Q: What does DFT-r2SCAN give for monoclinic CsKO (C2/m) (remark: doubtful: it relaxed to a cell whose proportions differ from the given one's by over 8%; without LO-TO splitting)?
A: The highest zone-center phonon frequency is 300 cm⁻¹.

Task: estimate the PET-MAD-S 1.6 (machine-learned potential) result for a neutral Se antisite on the Ga site (SeGa) in tetragonal GaSeZr (P4/nmm) (supercell size: 24 atoms, reference: pure elements).
Answer: formation energy -0.9 eV

Experiment gives CdS (P63mc) an ionisation energy of 7.26 eV (photoemission).
Task: estimate the SCAN result for orthorhombic cadmium(II) sulfide(010) (Pmmn) (slab thickness = 19.1 Å).
Answer: ionization potential 6.2 eV

Task: estimate the MS0 result for tetragonal Au₄RhY₅ (P4/mmm).
Answer: density of states within about 0.4 eV of the Fermi level 0.578 states/eV per atom

Q: What does r²SCAN+SOC give for MgPt3Ga3 (R-3)?
A: The density of states within about 0.4 eV of the Fermi level is 0.244 states/eV per atom.

Q: What does DFT-HSE06 give for substitutional Ti on the Al site (TiAl) (next to 6 Al and 8 Ru) in tetragonal Al₃Ru₂ (I4/mmm) (1-in-15 replacement) (remark: doubtful: it includes the strain energy of another functional's geometry)?
A: The substitution energy is -0.5 eV.

Q: What does DFT-HSE06 give for trigonal CMg₂NTi₄(112̄0) (P3̄m1) (slab thickness = 6.1 Å)?
A: The theoretical band gap is 0.0 eV.

Q: What does TM give for a neutral B-on-C antisite in LaB2C (R-3m) (48-atom cell, from the pure elements) (remark: doubtful: it includes the strain energy of another functional's geometry)?
A: The formation energy is 0.8 eV.

Experiment gives bulk LiMgN (alloy, Fm-3m) a band gap of 3.3 eV.
Q: What does evGW0@r²SCAN give for cubic lithium magnesium nitride(110) (F4̄3m) (slab thickness = 7.0 Å)?
A: The theoretical smallest direct gap is 3.196 eV.

Measurements on Ca2MnO6W (P21/c) find an ordered moment of 4.91 μB (for Mn, 1.9 K, neutron powder diffraction).
Q: What does r²SCAN+rVV10 give for double perovskite Ca₂MnO₆W (remark: not the ground state)?
A: The largest spin moment on one atom is 4.263 μB.

Task: estimate the N12 result for Zr substituting for Au in B11 TiAu (P4/nmm) (12.5% Zr).
Answer: density of states within about 0.4 eV of the Fermi level 0.907 states/eV per atom

Task: estimate the r²SCAN+D3(BJ)-ATM result for a neutral Zr antisite on the Ti site (ZrTi) (site 2 of 2) in monoclinic ordered Hf₀.₃₇₅Zr₀.₃₇₅Ti₀.₂₅N (Cm) (supercell size: 48 atoms, reference: pure elements).
Answer: formation energy -0.1 eV

Task: estimate the DFT-PBEsol result for tetragonal CuMg₄Rh (I422).
Answer: elastic constant C33 123.5 GPa, elastic constant C44 37.44 GPa, Poisson's ratio (Hill average) 0.275, longitudinal speed of sound in a polycrystal 5.286 km/s, transverse speed of sound in a polycrystal 2.943 km/s and elastic Debye temperature 373.6 K

Task: estimate the vdW-DF2 result for triclinic BeCdSn₄Te₈Zn₂ (P1̄) (remark: doubtful: it includes the strain energy of another functional's geometry).
Answer: formation energy 0.0 eV per atom

Q: What does DFT-PBEsol give for tetragonal Al₃CuFe₂ (P4/mmm)?
A: The lowest optical phonon at the zone centre (negative if imaginary) is 151.0 cm⁻¹.

Task: estimate the vdW-DF2 result for a free-standing 2D crystal of monoclinic NiC₄N₂H₈O₄ (C2/m) (layer number N = 1).
Answer: largest spin moment on one atom 1.558 μB

Q: What does BEEF-vdW give for cubic Co₃V (Pm3̄m)?
A: The density of states within about 0.4 eV of the Fermi level is 1.085 states/eV per atom.

Q: What does r²SCAN+SOC give for monoclinic GaPt₂Zr₂ (C2/c)?
A: The theoretical band gap is 0.0 eV.

Task: estimate the DFT-PBEsol result for a neutral Au vacancy (next to 1 Au and 2 Ga) in Sr2Au3Ga (Pmm2) (24-atom cell).
Answer: density of states within about 0.4 eV of the Fermi level 0.517 states/eV per atom

Q: What does HSE06+D3(BJ) give for substitutional Te on the I site (TeI) (site 2 of 3) in orthorhombic ordered ZrI₂.₅Cl₀.₅ (Amm2) (20% Te substitution) (remark: doubtful: the run may have ended in a false, metastable or unconverged electronic or spin state)?
A: The theoretical widest gap near the Fermi level is 0.326 eV, the theoretical gap between filled and empty levels is 0.000 eV, the net spin moment of the cell is 0.000 μB and the largest spin moment on one atom is 0.000 μB.

Q: What does HISS+SOC give for monoclinic BrCl₂LiMg(100) (P2₁/m) (slab thickness = 12.5 Å)?
A: The theoretical band gap is 6.4 eV.

Task: estimate the PBEsol+SOC result for tetragonal FePdRh(110) (P4/nmm) (slab thickness = 3.8 Å).
Answer: largest spin moment on one atom 3.069 μB and largest orbital moment on one atom, in size 0.056 μB

Q: What does HSEsol give for monoclinic CuGaOS(110) (P2₁/c) (slab thickness = 8.9 Å)?
A: The theoretical band gap is 2.3 eV.

Q: What does r²SCAN+SOC give for tetragonal FrH₂Na(100) (P4/nmm) (slab thickness = 4.5 Å)?
A: The electron affinity is 0.6 eV.

Q: What does DFT-r2SCAN give for a neutral Si vacancy (site 2 of 2) in Hf3Si3N8 (C2) (28-atom cell) (remark: doubtful: the cell, or its vacuum, may be too small for this result)?
A: The mean outward shift of the defect site's first shell of neighbours is 0.731 Å and the largest shift of a host atom is 1.124 Å.

Q: What does DFT-HSE06 give for tetragonal NiRh₅(110) (P4/mmm) (slab thickness = 7.5 Å)?
A: The theoretical band gap is 0.0 eV.

Task: estimate the rev-vdW-DF2 result for hexagonal Ag₃CuIn₃(101̄0) (P6₃/mmc) (slab thickness = 14.4 Å).
Answer: work function 4.2 eV

Task: estimate the DFT-HSE06 result for substitutional Hg on the In site (Hg_In) (site 1 of 2) in monoclinic indium orthovanadate (C2/m) (1-in-4 replacement).
Answer: theoretical widest gap near the Fermi level 3.626 eV, net spin moment of the cell 1 μB and largest spin moment on one atom 0.204 μB

Task: estimate the DFT-HSE06 result for N substituting for P in NiAs-type AlP (P63/mmc) (1 in 24) (remark: doubtful).
Answer: density of states within about 0.4 eV of the Fermi level 0.104 states/eV per atom

Q: What does DFT-r2SCAN give for a neutral Cd antisite on the Ni site (CdNi) in rhombohedral CdF₆Ni (R3̄) (supercell size: 32 atoms, reference: pure elements)?
A: The formation energy is 3.0 eV.

Task: estimate the BLYP result for substitutional Bi on the Si site (BiSi) in τ4-Al₃FeSi₂ (Pbcn) (1-in-8 replacement).
Answer: density of states within about 0.4 eV of the Fermi level 0.240 states/eV per atom

Task: estimate the DFT (LDA) result for orthorhombic InSnZr(001) (Cmcm) (slab thickness = 6.2 Å).
Answer: work function 4.2 eV